Simulation summary

[hybrid DFT (HSE06)] tetragonal Ni2CuIn (P4/mmm, tetragonal) (remark: without LO-TO splitting): maximum zone-center phonon frequency (no LO-TO splitting) = 236 cm^-1
[MACE-MPA-0 (machine-learned potential)] chalcopyrite CdSiAs2 (I-42d), +1.5% shear strain between [110] and [001] (remark: without LO-TO splitting): maximum zone-center phonon frequency (no LO-TO splitting) = 341 cm^-1
[DFT (r2SCAN)] delafossite CuAlO2 (R-3m, rhombohedral), +0.5% biaxial strain in the (10-10) plane (remark: without LO-TO splitting): maximum zone-center phonon frequency (no LO-TO splitting) = 766 cm^-1; vs measured: unstrained CuAlO2 (delafossite, R-3m): highest zone-centre phonon 767 cm⁻¹ (powder, Raman spectroscopy)
[SevenNet-l3i5 (machine-learned potential)] orthorhombic Cd2OTe (Pnma, orthorhombic) (remark: without LO-TO splitting): maximum zone-center phonon frequency (no LO-TO splitting) = 372 cm^-1
[DFT (r2SCAN)] tetragonal CdSnSe2 (P4/mmm, tetragonal), on the lattice of CdPbSe2 (remark: without LO-TO splitting): maximum zone-center phonon frequency (no LO-TO splitting) = 106 cm^-1
[DFT-PBEsol] orthorhombic Pt4AgTiCu4 (Pmmm, orthorhombic), at 20 GPa (remark: without LO-TO splitting): maximum zone-center phonon frequency (no LO-TO splitting) = 308 cm^-1
[DFT (r2SCAN)] monoclinic Na2H2ClF3 (Pm, monoclinic), +1.5% biaxial strain in the (001) plane (remark: without LO-TO splitting): maximum zone-center phonon frequency (no LO-TO splitting) = 2201 cm^-1
[DFT-PBEsol] VCo2 (Immm) (remark: without LO-TO splitting): maximum zone-center phonon frequency (no LO-TO splitting) = 274 cm^-1
[DFT-PBEsol] SrNi2Si2N (I4/mmm), +3% uniaxial strain along [100], other dimensions held (remark: without LO-TO splitting): maximum zone-center phonon frequency (no LO-TO splitting) = 917 cm^-1
[DFT (r2SCAN)] tetragonal PtPd2In (P4/mmm, tetragonal) (remark: without LO-TO splitting): maximum zone-center phonon frequency (no LO-TO splitting) = 192 cm^-1
[Stillinger-Weber (force field)] orthorhombic Cd2HgS2Te (Imm2, orthorhombic), +3% biaxial strain in the (010) plane (remark: without LO-TO splitting): maximum zone-center phonon frequency (no LO-TO splitting) = 350 cm^-1
[DFT-PBEsol] Y3Zn2Ga (P-3m1) (remark: without LO-TO splitting): maximum zone-center phonon frequency (no LO-TO splitting) = 174 cm^-1